Calculated properties

| compound | space group | system | theory | remark | result | experiment |
|---|---|---|---|---|---|---|
| monoclinic B₂SbAs | Cm | Cm order with 56% unlike pairs | HSEsol | - | calculated energy band gap 1.23 eV | - |
| A15 V₃Pt | Pm3̄n | - | MEAM (force field) | - | cell volume per atom 14.0 Å^3/atom | volume 13.95 Å³/atom (diffraction) |
| trigonal Fe₉Al₂Pt | P3̄m1 | - | PBEsol | - | net magnetic moment μ 1.66 μB per atom | - |
| scheelite-type LuVO4 | I41/a | -3.6% biaxial strain in the (110) plane, other dimensions held | PBEsol | - | me* 2.23 m_0 | - |
| rhombohedral In₂Al₅As₄Sb₃ | R3m | on the lattice of Ga2Al5As4Sb3 | HSE06 | - | calculated energy band gap 0.50 eV | - |
| Ta7Co | I4/mmm | - | PBEsol | - | stiffness matrix element C13 167.8 GPa; stiffness matrix element C33 291.8 GPa; stiffness matrix element C44 79.15 GPa; highest spin moment of any atom 0.536 μ_B; ν_VRH 0.342; vL (polycrystal) 4.352 km/s | - |
| rhombohedral In₅Ga₃P₄As₄ | R3m | - | r2SCAN | - | length of lattice vector a 4.129 angstrom; c-axis length 81.17 angstrom; ρ 5.016 g cm⁻³; mean nearest-neighbor separation 2.496 angstrom | - |
| K2PdHg2Cl8 | C2/m | - | SCAN+rVV10 | doubtful | hole conductivity effective mass (directional harmonic mean) 5.336 m_0 | - |
| Sc4GeTe3 | Cmmm | Immm order with 42% unlike pairs | MACE-MPA-0 (machine-learned potential) | - | cell volume per atom 24.7 Å^3/atom | - |
| CoB | Pnma | - | PBEsol+DMFT | - | calculated energy band gap 0.00 eV | band gap 0 eV (a metal, no gap) |
| trigonal MgLaNi₂Al₂ | P3̄m1 | - | r2SCAN | - | cell volume per atom 18.4 Å^3/atom | - |
| tetragonal Cs₂MnF₅ | P4/mmm | +1.5% biaxial strain in the (001) plane, other dimensions held | B1WC | not the ground state | net magnetic moment μ 0.50 μB per atom | - |
| tetragonal SmAu₂Ge₂ | I4/mmm | - | PBEsol | - | ρ 11.42 g cm⁻³; mean nearest-neighbor separation 2.678 angstrom; length of lattice vector a 4.401 angstrom; c-axis length 10.36 angstrom; mean bond length between the Au site and its 4 nearest neighbours 2.594 angstrom | - |
| rhombohedral Ga₂Al₅Sb₇ | R3m | - | r2SCAN | - | cell volume per atom 29.4 Å^3/atom | - |
| Cr2Ga2SeS5 | Cm | spins alternating (001) planes | PBEsol+SOC | - | net magnetic moment μ 0.00 μB per atom | - |
| orthorhombic MgAgZn₂S₄ | Ama2 | - | PET-OMat-S (machine-learned potential) | without LO-TO splitting | highest-frequency Γ mode without LO–TO splitting 337 cm⁻¹ | - |
| monoclinic SnPtS₄ | P2/c | - | PET-OMat-S (machine-learned potential) | - | cell volume per atom 22.9 Å^3/atom | - |
| tetragonal Pb₂RuTaO₆ | P4/mmm | -2% biaxial strain in the (110) plane | AM05 | - | net magnetic moment μ 0.06 μB per atom | - |
| orthorhombic Ta₄ReWMnCr | Pmm2 | - | PBEsol | - | length of lattice vector a 3.120 angstrom; b 13.32 angstrom; c-axis length 8.800 angstrom; ρ 16.35 g cm⁻³; mean nearest-neighbor separation 2.653 angstrom | - |
| monoclinic NaSnF₂Br | P2₁/m | - | PET-MAD-S 1.6 (machine-learned potential) | - | shear modulus (VRH average) 9.61 GPa; Young's modulus (Voigt–Reuss–Hill average) 25.64 GPa; ν_VRH 0.334; vL (polycrystal) 3.042 km/s; transverse elastic wave velocity in the polycrystal 1.520 km/s; elastic Debye temperature θD 184.8 K | - |
| orthorhombic Mo₄Co₂NiAg | Pmm2 | - | HSE06 | - | calculated energy band gap 0.00 eV | - |
| monoclinic BaSbO₃ | C2/m | - | HSE06 | - | calculated energy band gap 1.54 eV | BaSbO3 (breathing-distorted cubic perovskite, Fm-3m): smallest direct gap 2.54 eV (powder, 300 K, diffuse reflectance spectroscopy) |
| tetragonal FePd₈ | I4/mmm | - | PBEsol | - | near-Fermi-level density of states (DOS, window half-width ≈ 0.2 eV) 1.018 states/eV per atom; degree of spin polarisation around EF -21.68 %; highest spin moment of any atom 3.286 μ_B | - |
| trigonal ZrNb₂ReS₈ | P3m1 | +6.75% shear strain between [1-100] and [11-20] | vdW-DF2 | - | near-Fermi-level density of states (DOS, window half-width ≈ 0.4 eV) 0.560 states/eV per atom | - |